| formula | space group | system | method | result | experiment |
|---|---|---|---|---|---|
| Cu$_{2}$NiCo | Pmm2 | +1% uniaxial strain parallel to [001] | DFT-LDA | density of states within about 0.2 eV of the Fermi level 1.106 states/eV per atom; mean Fermi velocity 2.397 10⁵ m/s; spin polarisation near the Fermi level -64.33 %; largest spin moment on one atom 1.647 μB | - |
| HfSi$_{2}$N$_{4}$ | Pm | under 10 GPa | GGA-PBEsol | calculated band gap 2.3 eV | - |
| anatase titanium(IV) oxide | I4$_{1}$/amd | - | PBE+U | calculated band gap 2.6 eV | band gap 3.2 eV (anatase) |
| V$_{6}$O$_{13}$ (hexavanadium tridecaoxide) | C2/m | under biaxial strain of -0.5% in the (001) plane | CHGNet 0.3.0 (machine-learned potential) | volume 12 Å³/atom | unstrained V6O13 (C2/m): volume 11.49 Å³/atom (diffraction) |
| ordered SnS$_{1.5}$Se$_{0.5}$ | P3m1 | - | DFT-LDA | calculated band gap 0.5 eV | - |
| SiO2 | C2/c | - | GGA-PBE | mean electron mass 0.55 m_e | SiO2 (amorphous): electron mass 0.5 m_e (film, tunnelling effective mass, thermally grown thin oxide, Fowler-Nordheim tunnelling) |
| TiWO5 | Pmm2 | +0.8% uniaxial strain along [010] | PET-OMAD-S (machine-learned potential) | volume 13 Å³/atom | - |
| VTiRb$_{6}$O$_{7}$ | Pc | - | r²SCAN | net moment 0.1 μB/atom | - |